Calculated properties

At the r2SCAN+D3(BJ) level, triclinic C3H6N8 in No. 2 (biaxially strained by +2% in the (001) plane) shows a longest distance from C to its first shell of neighbours of 1.389 Å and a strain normal to the (001) plane of -0.997 %. According to rev-vdW-DF2, monoclinic Zr2HfS3Se3 in No. 8 has a volume of 23.7 Å³ per atom. According to r2SCAN, orthorhombic Mg2AsN3 in No. 64 has a density of 4.056 g/cm³, a mean distance to the nearest neighbour of 1.867 Å, a lattice constant a of 5.369 Å, a lattice constant b of 10.03 Å, a lattice constant c of 10.07 Å and a mean distance from the As site to its 4 nearest neighbours of 1.782 Å. At the PBEsol level, hexagonal VLuN2 in No. 194 (lattice parameters set to LuNbN2 values) shows a shear modulus (Hill average) of 126.8 GPa, a Young's modulus (Hill average) of 302.1 GPa, an elastic constant C11 of 329.6 GPa, an elastic constant C12 of 91.78 GPa, an elastic constant C13 of 49.06 GPa and an elastic constant C33 of 435.6 GPa. At the LDA level, In2SbAs in P-4m2 shows a volume of 30.6 Å³ per atom. According to r2SCAN, hexagonal Tl3AgAu2Ca3 in No. 189 ((0001) plane strained biaxially by +3%, remaining dimensions unchanged) has a mean in-plane stress, positive in tension of 3.382 GPa. At the AM05 level, orthorhombic PdTl2F3Br in No. 38 (shear strain of +6.75% between the [001] and [100] directions) shows a calculated smallest direct gap of 1.279 eV. According to HSE06+D3, CS2 in Pbcn (at 2 GPa) has a calculated band gap of 3.34 eV. At the PET-OMat-S (machine-learned potential) level, orthorhombic InGa3AsBi3 in No. 38 (remark: without LO-TO splitting) shows a highest zone-center phonon of 202 cm⁻¹. According to RPA@r2SCAN, Ga2BNP2 in Cm has a formation energy of -0.39 eV per atom. According to r2SCAN+D3(BJ), monoclinic C2H6Cd in No. 14 (under 4 GPa pressure) (remark: without LO-TO splitting) has a highest zone-center phonon of 3193 cm⁻¹. At the rMS-RPBEl level, monoclinic Al8MoTi3 in No. 8 shows a density of states within about 0.4 eV of the Fermi level of 0.483 states/eV per atom. At the rigid-ion Morse (force field) level, trigonal NiMg2O3 in No. 164 (remark: without LO-TO splitting) shows a highest zone-center phonon of 713 cm⁻¹. At the r2SCAN level, tetragonal CdNi3 in No. 139 (lattice parameters set to Ni3Ga values) shows a longitudinal speed of sound in a polycrystal of 6.112 km/s, a transverse speed of sound in a polycrystal of 2.637 km/s and an elastic Debye temperature of 398.1 K. At the HSE06+D3(BJ) level, C4F12O5Sb2 in C2/c shows a calculated band gap of 6.34 eV. At the r2SCAN level, tetragonal UCs2S4 in No. 139 (remark: doubtful) shows a static dielectric constant of 18.9. According to HSE06, chalcopyrite MgGeAs2 has a lattice constant a of 5.955 Å, a lattice constant c of 11.11 Å, a density of 4.162 g/cm³, a mean distance to the nearest neighbour of 2.480 Å, a shortest distance from Mg to its first shell of neighbours of 2.614 Å and a longest distance from Mg to its first shell of neighbours of 2.614 Å. At the PBEsol level, tetragonal Ir8Fe in No. 139 (biaxially strained by +3% in the (001) plane) shows a magnetic moment of 0.18 μB per atom. At the r2SCAN+rVV10 level, orthorhombic Pb3SnIn2Fe6 in No. 44 (under 6 GPa pressure) (remark: not the ground state) shows a density of states within about 0.4 eV of the Fermi level of 0.500 states/eV per atom, a spin polarisation near the Fermi level of -26.22 % and a largest spin moment on one atom of 2.510 μB. According to BLYP, LaNiO3 in R-3c (+3% biaxial strain in the (0001) plane, other dimensions held) has a calculated band gap of 0.00 eV. As measured, unstrained LaNiO3 (R-3c) has a band gap of 0 eV (a metal, no gap). At the HSE06 level, trigonal Al3In3P2As4 in No. 156 (biaxially strained by +1.5% in the (0001) plane) shows a strain normal to the (0001) plane of -0.788 %. According to PET-OMat-S (machine-learned potential), tetragonal Bi2YLa in No. 123 (remark: without LO-TO splitting) has a highest zone-center phonon of 130 cm⁻¹. According to LDA, trigonal MnSb2O6 in No. 162 has a largest spin moment on one atom of 4.366 μB. Measurements on MnSb2O6 (trigonal chiral P321) find an ordered moment of 4.6 μB (for Mn, 2.6 K, neutron powder diffraction). At the PBEsol level, orthorhombic Al3AgNiRh in No. 38 shows a volume of 13.5 Å³ per atom.